First-principles data

Compound, Space group, System, Method, Remark, Result, observed
Zr2TiS2Se4, P3m1, -, rVV10, -, volume 23.9 Å³ per atom, -
HfSn3O8, C222, -, LAK, -, calculated band gap 3.36 eV, -
FeCo3Ag, Cmcm, -, r2SCAN, -, magnetic moment 1.62 μB per atom, -
AgScSeS, R3m, -, r2SCAN, -, hole mass (harmonic mean over directions) 0.325 m_e, -
Fe2GaC, P-6m2, -, HSE06, -, calculated band gap 0.00 eV, -
PbCdSTe, R3m, +1.5% biaxial strain parallel to (0001), HSE06, -, strain normal to the (0001) plane -1.535 %, -
Mn3PbGe2, P6/mmm, -, PBEsol, -, Young's modulus (Hill average) 206.1 GPa; elastic constant C11 263.3 GPa; elastic constant C12 87.69 GPa; elastic constant C13 72.85 GPa; elastic constant C33 230.1 GPa; elastic constant C44 76.15 GPa, -
Zr2Ag2Mg3Sn, Fmmm, in the Zr2Ag2In3Sn lattice, HISS, -, calculated band gap 0.00 eV, -
Cd3PCl3, Pm, in the Cd3AsCl3 lattice, DD-PBE0, -, calculated smallest direct gap 2.920 eV, -
ordered ZnS0.25Te0.75, P-43m, -, HSE06, -, calculated smallest direct gap 2.019 eV; hole mass (harmonic mean over directions) 0.260 m_e, -
Cr2Au3Cu, P4/mmm, -, PET-OMat-S (machine-learned potential), not the ground state, elastic constant C44 61.76 GPa; Poisson's ratio (Hill average) 0.397, -
Ag2CdSnSe3Te, Amm2, -, r2SCAN, -, density 5.688 g/cm³; mean distance to the nearest neighbour 2.607 Å; lattice constant a 8.610 Å; lattice constant b 8.791 Å; lattice constant c 12.52 Å, -
La2AsPO8, I-4, -, MGGAC, -, calculated band gap 5.39 eV, -
Cr2AgN, Pmmn, -, HSE12, not the ground state, calculated band gap 0.00 eV, -
ordered GaTe0.5Se0.5, P6_3mc, -0.8% biaxial strain parallel to (0001), PET-OMat-S+D3(BJ) (machine-learned potential), without LO-TO splitting, highest zone-center phonon 289 cm⁻¹, -
copper(I) cyanide, P6mm, in the AuCN lattice, r²SCAN+D3(BJ), -, electron effective mass 0.41 electron masses, -
LaDyNi4Ga2, P-6m2, -, PBEsol, -, formation energy -0.52 eV per atom, -
silver tetracyanoborate, P-43m, -, BLYP, -, formation energy 0.08 eV per atom, -
Sn4SSe3, C2/m, -2.4% uniaxial strain along [001], r2SCAN, -, longest distance from Sn to its first shell of neighbours 3.007 Å; mean transverse strain 0.790 %, -
C5H6IN3O2, P212121, at 2 GPa, r²SCAN+D3(BJ), -, longest distance from O to its first shell of neighbours 1.231 Å; change in volume -10.58 %, -
dhcp aluminum, P6_3/mmc, +0.75% biaxial strain parallel to (0001), EAM (force field), -, volume 16.8 Å³ per atom, unstrained Al (Fm-3m): volume 16.60 Å³/atom (diffraction)
ZrPt6Ag, Amm2, -, SevenNet-l3i5 (machine-learned potential), -, transverse speed of sound in a polycrystal 1.823 km/s; elastic Debye temperature 240.9 K, -
C18H10Cl2O2S2, P-1, at 2 GPa, rVV10, -, hole mass (harmonic mean over directions) 3.554 m_e, -
Cd5ZnS3Te3, Cm, -, HSE06, -, lattice constant a 16.18 Å; lattice constant b 4.357 Å; lattice constant c 10.23 Å; density 5.282 g/cm³; mean distance to the nearest neighbour 2.566 Å; β of the conventional cell 105.3 °, -